According to MACE-MPA-0 (machine-learned potential), ScGa₂Al₃N₆ [#156] has a heat of formation of -1.1 eV atom⁻¹. At the PBE level, Ba₂SrTi₃O₉ [#156] (+1% axial strain in the [1-100] direction) shows an a of 5.727 Å, a c of 7.011 Å, a calculated density of 5.464 g/cm^3, a mean nearest-neighbour distance of 2.051 Å, a minimum distance from Ti to its nearest neighbors of 1.845 Å and a first-shell Ti bond distance (max.) of 1.910 Å. At the PBE level, TeSMo₂O₁₂ [#107] shows a heat of formation of -1.2 eV atom⁻¹. Measurements on GaP (F-43m) find a shear modulus of 56 GPa (polycrystal, 298 K), a Young's modulus of 142 GPa, a C11 of 140.5 GPa (quoted from Yogurtcu et al. 1981), a C12 of 62.03 GPa and a C44 of 70.47 GPa (zincblende, single crystal, 300 K, n-type, 1-8e16 cm-3). At the LDA level, zinc blende GaP shows a Hill-averaged shear modulus GH of 56.40 GPa, a Young's modulus E in the Hill approximation of 139.9 GPa, an elastic stiffness c11 of 142.8 GPa, an elastic stiffness c12 of 63.49 GPa and an elastic stiffness c44 of 71.38 GPa. At the PBEsol level, W₂Ta [#139] shows a heat of formation of -0.1 eV atom⁻¹. According to PET-MAD-S 1.6 (machine-learned potential), AgIn [#166] (+3% (0001) biaxial strain) has a mean atomic volume of 21 Å³ per atom. At the PBE level, WAl₄ [#8] (-1% (010) biaxial strain) shows a strain energy per atom of 2.755 meV/atom and a mean in-plane normal stress in the tension-positive convention of -2.723 GPa. At the BKS (force field) level, SiO2 [C2/c] (-1.5% uniaxial strain along [001]) (remark: doubtful: it relaxed to a cell whose proportions differ from the given one's by over 8%) shows a strain energy per atom of 0.760 meV/atom and a uniaxial stress σ (positive in tension) of -1.239 GPa. According to PET-MAD-S 1.6 (machine-learned potential), an ultrathin sheet of W₂MoS₆ (in-plane uniaxial ε = +0.8%, ⊥ shortest lattice translation) has a strain energy per atom of 0.785 meV/atom and an in-plane uniaxial stress (+ tensile, − compressive) of 1.055 N/m. At the LDA+U level, K₂ZnC₂O₆ [#166] shows a mean atomic volume of 11 Å³ per atom. According to PBE+D3(BJ), SbBr3 [C2/m] has a calculated Eg (direct) of 2.180 eV. According to PET-OMAD-S (machine-learned potential), Pb₆PAs₃ [#166] (+0.5% (0001) biaxial strain) has a mean atomic volume of 33 Å³ per atom.